First-principles data

According to HSE06, Si₇Ge₅P₁₆ (P1) (remark: doubtful: it includes the strain energy of another functional's geometry) has an energy of mixing from Si3P4 and Ge3P4 in the P31c structure of 1.936 meV/atom.
At the PET-OMAD-S (machine-learned potential) level, ThCr2Si2-type BaRu2As2 (I4/mmm) shows a bulk modulus of 77 GPa.
According to HSE06, HfPtAg₂ (I4/mmm) has a calculated band gap of 0.00 eV.
According to SOGGA, ZrGa₂ (P6/mmm) has a volume of 17.1 Å³ per atom. When ZrGa2 (Cmmm) is measured, the volume is 17.69 Å³/atom (diffraction).
According to MACE-MPA-0 (machine-learned potential), Y₂PdGa (P4/mmm) has a volume of 22.6 Å³ per atom.
At the HSE06+D3(BJ) level, Sn₃Se₄Te₂ (C2/m) shows a density of states within about 0.4 eV of the Fermi level of 0.287 states/eV per atom.
According to r²SCAN, KLaTi₂O₆ (Imm2) (remark: doubtful) has a hole mass (harmonic mean over directions) of 1.913 m_e.
According to GGA-PBEsol, Mg₃PdAl₃Ge₂ (P6̄2m) has a formation energy of -0.38 eV per atom.
According to GGA-PBEsol, In2GaAl2As5 (I-4m2) has a calculated smallest direct gap of 0.481 eV.
According to GGA-PBEsol, MgZr2C (P63/mmc) has a volume of 18.6 Å³ per atom.
According to HSE06, HfTa2V3C3 (P3m1) has a density of states within about 0.2 eV of the Fermi level of 0.397 states/eV per atom.
At the rVV10 level, ScInO₂ClBr (Pmm2) shows a highest zone-centre vibration of the computed cell of 584.5 cm⁻¹ and an energy of mixing from Sc2O2ClBr and In2O2ClBr in the Pmm2 structure of 39.46 meV/atom.
At the r²SCAN level, HgAlTlSnBr₄ (Cm) shows a lowest optical phonon at the zone centre (negative if imaginary) of -30.06 cm⁻¹.
At the MACE-MPA-0+D3(BJ) (machine-learned potential) level, orthorhombic CuGeO₃ (-0.5% biaxial strain in the (001) plane) (remark: not the ground state) shows an energy relative to the unstrained cell of 0.272 meV/atom and a mean in-plane stress, positive in tension of -0.727 GPa.
At the r²SCAN level, NaGeSb (R3m) (remark: doubtful: the gap is so narrow that the bands may be inverted) shows a hole mass (harmonic mean over directions) of 0.282 m_e.
According to GGA-PBEsol, AuNi₃ (Pm3̄m) has a formation energy of 0.09 eV per atom.